HSE06 hybrid DFT gives the point defect Lu(In) in 3R-InAgO2 (substituted fraction x = 1/7) a calculated largest eigenvalue gap in the neighborhood of the Fermi level of 1.912 eV and a calculated HOMO-LUMO energy gap ΔE_HL of 1.912 eV. When undoped InAgO2 (α, delafossite, R-3m) is measured, the band gap is 1.92 eV.
HSE06 hybrid DFT predicts that the (10-10) surface of Au3Co2Ti3 in P-62m (slab thickness = 11.8 Å) (remark: doubtful: it includes the strain energy of another functional's geometry) has a surface energy γ of 2.5 J/m^2.
r2SCAN meta-GGA predicts that the point defect N(O) (next to 1 Ir and 1 W) in IrWNbO9 in P3 (substituted fraction x = 1/27) has a density of states within about 0.4 eV of the Fermi energy of 0.289 states/eV per atom.
HSE06 hybrid DFT gives Ba2La2CoTe2O12 in R-3 a ΔH_f of -2.3 eV per atom.
PBEsol+SOC predicts that Ni4Pd3Co in I4/mmm has a net magnetic moment μ of 0.7 μB per atom.
r2SCAN meta-GGA predicts that the neutral point defect V(La) in Ni4ScLa in F-43m (supercell of 24 atoms) has a mean outward displacement of first-shell atoms from the defect site of -0.194 Å and a maximum host-atom displacement of 0.836 Å.
r2SCAN meta-GGA gives Ir2SrB2 in Fddd an a-axis lattice constant of 6.076 Å, a unit-cell parameter b of 9.413 Å and a lattice constant c of 10.69 Å. In experiments on it, a = 6.027, b = 9.404, c = 10.723 Å (diffraction, on the paper's own axes).
HSE12 gives the (100) surface of TiYGe in I4/mmm (slab thickness = 8.0 Å) a density of states within about 0.2 eV of the Fermi energy of 0.233 states/eV per atom, a spin polarisation in the vicinity of the Fermi level of 85.51 % and a max. atomic spin moment m_s of 1.635 μB.
SOGGA11-X gives Al4InCuO8 in F-43m a calculated HOMO-LUMO energy gap ΔE_HL of 3.985 eV.
HSEsol gives M-type TaGdO4 in C2/c a calculated E_gap of 5.6 eV.
DFT (PBEsol) gives the (11-20) surface of MnMoP2 in P63/mmc (6.4 Å film) a surface energy γ of 2.4 J/m^2.
GAM gives AgHf in P4/nmm a density of states within about 0.2 eV of the Fermi energy of 0.586 states/eV per atom and a ⟨v_F⟩ of 4.348 10⁵ m/s.
HSE12 gives the (110) surface of SnPo in F-43m (12.7 Å film) a calculated direct gap E_g,dir of 1.087 eV.
DFT (PBEsol) predicts that AgCu4AuSn2 in Amm2 has a density of states within about 0.4 eV of the Fermi energy of 0.265 states/eV per atom.
AM05 predicts that Sn substituting for Al (next to 4 Rh and 4 Ru) in Ru3RhAl4 in P4/mmm (1 in 16) (remark: doubtful: it includes the strain energy of another functional's geometry) has a substitutional energy of 1.4 eV.
DFT (PBEsol) predicts that the point defect Zn(Al) in full-Heusler AlFeCo2 (substituted fraction x = 1/8) has a substitutional energy of 1.1 eV.
optB86b-vdW predicts that VTiN in P3m1 has a density of states within about 0.2 eV of the Fermi energy of 0.423 states/eV per atom and a ⟨v_F⟩ of 2.177 10⁵ m/s.
r2SCAN meta-GGA gives the (110) surface of Al4Cu3Co in P4/mmm (slab thickness = 4.1 Å) (remark: doubtful) a spin polarisation in the vicinity of the Fermi level of -23.82 %.
BEEF-vdW gives the (110) surface of Ni2P2O7 in C2/m (9.9 Å film) (remark: not the ground state) an electron affinity of 6.2 eV.
DFT (PBEsol) predicts that the (100) surface of PuOBr in P4/nmm (4.0 Å film) has an average nearest-neighbor distance of 2.458 Å, a z_max − z_min of the slab's atomic positions of 2.863 Å and a minimum nearest-neighbour distance of 2.194 Å.
r2SCAN meta-GGA gives Co5GaB2 in Immm (remark: doubtful: it relaxed to a cell whose proportions differ from the given one's by over 8%) a B_0 of 207 GPa.
HLE17 predicts that a film with its surfaces parallel to the (110) planes of Al2SbBi (t ≈ 9 Å, outermost Bi atoms replaced with P) has an electron affinity of 4.7 eV.
MS0 gives AgCuPd2La2Ca2 in Cm a density of states within about 0.4 eV of the Fermi energy of 0.646 states/eV per atom.
HSE06 hybrid DFT predicts that the (100) surface of NaIO3 in Pnma (slab thickness = 6.4 Å) has a calculated direct gap E_g,dir of 5.163 eV.